Q: What does DFT-LDA give for NaAlGe (space group F-43m)?
A: The atomic volume is 20 Å³ per atom.
Experiment gives NaAlGe (P4/nmm) a volume of 21.46 Å³/atom (diffraction).